Task: estimate the DFT (PBE) result for W₃N₈ [Cmmm] (+0.5% equibiaxial strain in (100)).
Answer: V/N 12.4 Å3/atom

Task: estimate the DFT (PBEsol) result for RbH8InN4 [P4/n] (-1.5% biaxial strain in the (001) plane).
Answer: V/N 11.0 Å3/atom

Task: estimate the DFT (PBEsol) result for smithsonite (ZnCO3) [R-3c] (+3% biaxial strain in the (10-10) plane).
Answer: V/N 9.7 Å3/atom
In experiments on unstrained ZnCO3 (R-3c), the volume is 9.39 Å³/atom (diffraction).

Q: What does DFT (PBEsol) give for ThCu₂N₂ [P-3] (at 6 GPa)?
A: The V/N is 12.7 Å3/atom.

Q: What does DFT (PBEsol) give for NiCo [R-3m]?
A: The V/N is 10.4 Å3/atom.

Q: What does PET-MAD-S 1.6 (machine-learned potential) give for AlGa₂Sb₃ [Imm2] (+3.6% equibiaxial strain in (001))?
A: The V/N is 30.2 Å3/atom.

Task: estimate the EAM (force field) result for A15 AuTi₃ (+2% equibiaxial strain in (001)).
Answer: V/N 18.9 Å3/atom
Experiment gives unstrained AuTi3 (Pm-3n) a volume of 16.54 Å³/atom (diffraction).

Task: estimate the DFT (PBEsol) result for orthorhombic BaCl₂ [Pnma].
Answer: V/N 28.3 Å3/atom
In experiments on it, the volume is 29.24 Å³/atom (diffraction).

Q: What does DFT (PBEsol) give for ordered Mg₀.₂₅Zn₀.₇₅Se₀.₅Te₀.₅ [P3m1] (+2.4% equibiaxial strain in (0001))?
A: The V/N is 27.0 Å3/atom.

Task: estimate the DFT (PBEsol) result for PbBi₂Ca [P4/mmm] (+0.5% uniaxial strain parallel to [100]).
Answer: V/N 29.6 Å3/atom

Q: What does DFT (PBE) give for BaK₂Si₄ [Ima2] (+1.5% equibiaxial strain in (001))?
A: The V/N is 31.4 Å3/atom.

Task: estimate the DFT (PBEsol) result for w-AlN (+2.4% equibiaxial strain in (11-20)).
Answer: V/N 10.8 Å3/atom
In experiments on unstrained AlN (P63mc), the volume is 10.43 Å³/atom (diffraction).

Q: What does DFT-LDA give for CoTe₂ [P-3m1]?
A: The V/N is 21.2 Å3/atom.
In experiments on CoTe2 (Pnnm), the volume is 21.60 Å³/atom (diffraction).

Q: What does optB88-vdW give for 1T-TaSe₂ [P-3m1]?
A: The V/N is 22.5 Å3/atom.
As measured, TaSe2 (P63/mmc) has a volume of 21.58 Å³/atom (diffraction).

Task: estimate the BKS (force field) result for seifertite (SiO₂) (at 8 GPa).
Answer: V/N 7.4 Å3/atom
Measurements on SiO2 (P3221) at ambient pressure find a volume of 12.56 Å³/atom (diffraction).

Task: estimate the SevenNet-0 (machine-learned potential) result for Hf2Au3Ga3 [Amm2] (remark: doubtful: it relaxed to a cell whose proportions differ from the given one's by over 8%).
Answer: V/N 18.0 Å3/atom

Q: What does PET-MAD-S 1.6 (machine-learned potential) give for VTiGeSi₃ [C2] (+1.6% uniaxial strain parallel to [001])?
A: The V/N is 13.7 Å3/atom.

Task: estimate the rigid-ion Morse (force field) result for SnGeO4 [Pmn21] (+2% biaxial strain in the (010) plane).
Answer: V/N 10.9 Å3/atom

Q: What does PET-MAD-S 1.6 (machine-learned potential) give for In₂ZnSiO₆ [R-3] (+1% equibiaxial strain in (0001))?
A: The V/N is 10.5 Å3/atom.

Task: estimate the PW91 result for CdS [P6₃mc].
Answer: V/N 26.3 Å3/atom
In experiments on CdS (F-43m), the volume is 24.81 Å³/atom (diffraction).

Q: What does DFT (PBEsol) give for GeHf₃O₈ [P-4m2]?
A: The V/N is 27.3 Å3/atom.

Q: What does DFT (PBEsol) give for MoNbO₅ [Amm2]?
A: The V/N is 13.4 Å3/atom.

Task: estimate the WC result for CuLaOS [P4/nmm] (-3% uniaxial strain parallel to [110]).
Answer: V/N 16.3 Å3/atom
Experiment gives unstrained CuLaOS (P4/nmm) a volume of 17.00 Å³/atom (diffraction).

Task: estimate the DFT-LDA result for Ge₂Sb₂Te₅ [Cm].
Answer: V/N 29.3 Å3/atom

Task: estimate the SevenNet-l3i5 (machine-learned potential) result for Hf2Zr2CN2 [R3m].
Answer: V/N 14.1 Å3/atom

Q: What does r2SCAN+SOC give for ordered Ba₀.₅Ca₀.₅TiO₃ [P4/mmm]?
A: The V/N is 12.1 Å3/atom.

Task: estimate the MACE-MPA-0 (machine-learned potential) result for Bi2FeAlO6 [R3].
Answer: V/N 12.4 Å3/atom

Q: What does MACE-MPA-0 (machine-learned potential) give for MnCoPdNi [Pmm2] (+1.5% biaxial strain in the (100) plane)?
A: The V/N is 13.1 Å3/atom.

Q: What does DFT (PBE) give for IrTi₃Si₄ [Pm] (+0.5% equibiaxial strain in (001))?
A: The V/N is 14.7 Å3/atom.

Task: estimate the DFT-LDA result for ordered HgSe₀.₄Te₀.₆ [I-4m2].
Answer: V/N 32.1 Å3/atom

Q: What does PET-OMat-S (machine-learned potential) give for FeScGe [P-62m] (-0.5% equibiaxial strain in (10-10))?
A: The V/N is 15.9 Å3/atom.

Q: What does DFT (PBEsol) give for cubic ZrBaO₃ (+1% equibiaxial strain in (111))?
A: The V/N is 14.8 Å3/atom.
Experiment gives unstrained ZrBaO3 (Pm-3m) a volume of 14.73 Å³/atom (diffraction).